First-principles data

BaTe$_2$ (barium ditelluride) (I4/mcm), temperature: 300 by Boltzmann equation in the hybrid HSE06 -> HSE06-BTE ⟨κ$_l$⟩ at room temperature 1.31 W/m-K, smallest principal value of the HSE06 BTE lattice thermal conductivity tensor at room temperature 1.29 W/m-K, κ$_L$ anisotropy (max/min) at room temperature from the HSE06 phonon BTE 1.02, average phonon linewidth as a percentage of frequency at room temperature from a BTE calculation at the HSE06 level 3.00 %, ratio of coherences' conductivity κ$_C$ to total lattice thermal conductivity at room temperature (Boltzmann equation, HSE06) 8.00 %
Ba$_3$Tm$_4$O$_9$ (R32) by r2SCAN -> modulus of rigidity 58 GPa, Young's modulus of elasticity 150 GPa
Cu$_2$BeSiTe$_4$ (I$\bar{4}$), temperature: 300, grain: 20 by r²SCAN+rVV10 -> c-axis κ$_{lat}$ at room temperature from first-principles Boltzmann transport (r²SCAN) 12.34 W/m-K
Nb$_2$MnB$_2$ (P4/mbm) by r2SCAN -> crystal density 7.57 g/cm^3, decomposition energy ΔE$_d$ (compound minus competing phases) 45 meV/atom, cohesive energy E$_c$ 6.33 eV atom⁻¹, density of states at the Fermi level 0.60 per eV per atom
DyTaO4 (P-1) by r2SCAN -> formation energy -3.6 eV atom⁻¹
Ca$_8$Fe$_5$Al$_3$O$_{20}$ (P1) by Meep, on r²SCAN+U with the gap of HSE06 -> wire-grid polarizer extinction ratio at 248 nm 11.6 dB, transmission of the wire grid at 248 nm 65 %
BaSr$_2$AlO$_4$F (I4/mcm) by r2SCAN -> bulk modulus B 100 GPa
SrFeIrO$_6$ (P312) by HSE06 -> calculated band-gap energy 1.4 eV
Li3MgGa2 (P63/mmc) by r2SCAN -> electrical resistivity due to phonon scattering at room temperature in the direction of highest conductivity (r²SCAN plus any spin-orbit coupling correction) 28.52 μΩ cm
FeRh$_6$B$_3$ (Cm) by r2SCAN -> largest atom-resolved magnetic moment 3.08 Bohr magnetons, J$_s$ 0.50 T, magnitude of the spin polarisation of the Fermi-level density of states 28 %, energy change from FM to the most stable non-FM ordering 37 meV per magnetic atom [expt.: FeRh6B3 (alloy, P63mc): saturation moment per atom = 0.36 μB (magnetisation measurement)]
C15 ScIr$_2$ by r2SCAN -> formation energy -0.8 eV atom⁻¹ [expt.: formation enthalpy = -0.6872 eV/atom (powder, direct synthesis calorimetry)]
Ac$_4$N$_3$(01$\bar{1}$5) slab (R$\bar{3}$m) by r2SCAN -> work function 2.6 eV
geikielite (magnesium titanate) by Boltzmann equation in r²SCAN -> off-diagonal fraction κ$_{OD}$/κ$_L$ at room temperature (BTE, r2SCAN) 5.00 %, ratio of maximum to minimum directional lattice thermal conductivity at room temperature from the Boltzmann transport equation with the r2SCAN functional 1.08, minimum principal component of κ$_{ph}$(300 K) from the BTE at the r²SCAN level 11.33 W/m-K, mean phonon Γ/ω at room temperature (r2SCAN BTE) 1.80 %, r2SCAN BTE lattice thermal conductivity at room temperature, averaged over x, y and z 11.97 W/m-K, average lattice thermal conductivity at room temperature for a grain size of 20 nm (r2SCAN) 4.84 W/m-K [expt.: thermal conductivity = 6.7 W/(m K) (ceramic, 298 K, 1.7% porosity)]
TlYTe$_4$ (P4/nbm) by Boltzmann equation in the hybrid HSE06 -> ratio of coherences' conductivity κ$_C$ to total lattice thermal conductivity at room temperature (Boltzmann equation, HSE06) 16.30 %, κ$_L$ anisotropy (max/min) at room temperature from the HSE06 phonon BTE 3.35, smallest principal value of the HSE06 BTE lattice thermal conductivity tensor at room temperature 0.22 W/m-K, average phonon linewidth as a percentage of frequency at room temperature from a BTE calculation at the HSE06 level 4.29 %, HSE06-BTE ⟨κ$_l$⟩ at room temperature 0.57 W/m-K, isotropically averaged κ$_{ph}$ for 20 nm grains at room temperature at the HSE06 level 0.405 W/m-K
TiNb$_4$In (Cmmm) by r2SCAN -> crystal density 8.11 g/cm^3, decomposition energy ΔE$_d$ (compound minus competing phases) 1 meV/atom, cohesive energy E$_c$ 5.56 eV atom⁻¹, density of states at the Fermi level 0.74 per eV per atom
NbW$_2$Mo$_8$(10$\bar{1}$) slab (C2/m) by r2SCAN -> surface formation energy 3.2 J m-2